CaTiF6 (space group Fm-3m), (001) surface, 12.3 Å film by DFT (r2SCAN) → ionization potential 9.69 eV
AuNiBaP(100) surface (space group P4/nmm), 3.9 Å film by MVS → ionization potential 4.46 eV
CaPtH₄, (001)-oriented slab, ~10 Å thick, indexed on the ordered crystal's axes by DFT (r2SCAN) → ionization potential 6.26 eV
Ag<sub>2</sub>Ca<sub>3</sub>F<sub>8</sub>(001) surface (space group P2/m), 9.6 Å film by r2SCAN+D3(BJ)-ATM → ionization potential 6.50 eV
zinc hexafluorostannate (ZnSnF<sub>6</sub>) (space group R-3), (10-10) face, 6.0 Å film by sX-LDA → ionization potential 10.96 eV
Zr<sub>3</sub>Hf<sub>2</sub>S<sub>7</sub>Se<sub>3</sub> (space group Cm), 2D sheet, 1 layer by HSE06+D3 → ionization potential 6.54 eV
Tl<sub>2</sub>CaI<sub>4</sub>(100) surface (space group C2/m), 6.5 Å film by optB88-vdW → ionization potential 5.88 eV
KCNSe(010) surface (space group P2<sub>1</sub>/c), 3.7 Å film by DFT-LDA → ionization potential 5.45 eV
CdSr<sub>2</sub>Sb<sub>2</sub>(100) surface (space group Cmc2<sub>1</sub>), 4.7 Å film by DFT (r2SCAN) → ionization potential 3.96 eV
SrSiV<sub>2</sub>O<sub>8</sub>(10-10) surface (space group P-3), 9.2 Å film by WC → ionization potential 8.17 eV
plutonium oxyfluoride (PuOF) (space group P4/nmm), (100) face, 3.9 Å film by DFT (PBEsol) → ionization potential 2.68 eV
ZnHgBeS<sub>3</sub>(100) surface (space group Imm2), 3.7 Å film by hybrid DFT (HSE06) → ionization potential 5.95 eV
germanium ditelluride (GeTe<sub>2</sub>) (space group I-42d), (110) face, 8.3 Å film by DFT (PBEsol) → ionization potential 4.32 eV
K2Mg2Si2O7 (space group P-31m), (10-10) surface, 13.2 Å film by DFT (r2SCAN) → ionization potential 4.29 eV
orthorhombic perovskite strontium stannate(001) surface (space group Pnma), 11.4 Å film by DFT (r2SCAN) → ionization potential 6.24 eV [lab value: SrSnO3 (Pnma): ionisation energy 8.024 eV (film, 11 nm, in situ UPS)]
SnZrS3 (space group Pnma), (010) surface, 7.4 Å film by DFT (r2SCAN) → ionization potential 6.22 eV
ZrGeO4 (space group P21/c), (010) surface, 4.7 Å film by DFT (PBEsol) → ionization potential 7.53 eV
ReCsF<sub>6</sub>(11-20) surface (space group R-3), 12.1 Å film by DFT (r2SCAN) → ionization potential 6.07 eV
TiHf<sub>2</sub>S<sub>6</sub>, neutral antisite S on the Hf sublattice in a sheet, 36-atom cell by hybrid DFT (HSE06) (remark: doubtful) → ionization potential 6.90 eV
lanthanum lutetium oxide (LaLuO<sub>3</sub>) (space group P3m1), (11-20) face, 7.5 Å film by DFT (r2SCAN) → ionization potential 4.30 eV
Au<sub>2</sub>SnF<sub>8</sub>, Hg-for-Au substitution in a sheet, 1 in 6 by HSE12s → ionization potential 9.91 eV
Mg2CdZnS4 (space group Cm), (010) surface, 9.9 Å film by DFT-LDA → ionization potential 6.48 eV
SnTiHf<sub>2</sub>S<sub>8</sub> (space group C2/m), 2D sheet, 1 layer by rVV10 → ionization potential 6.52 eV
Zr3S5Te (space group P31m), sheet, 2 layers by MGGAC → ionization potential 6.64 eV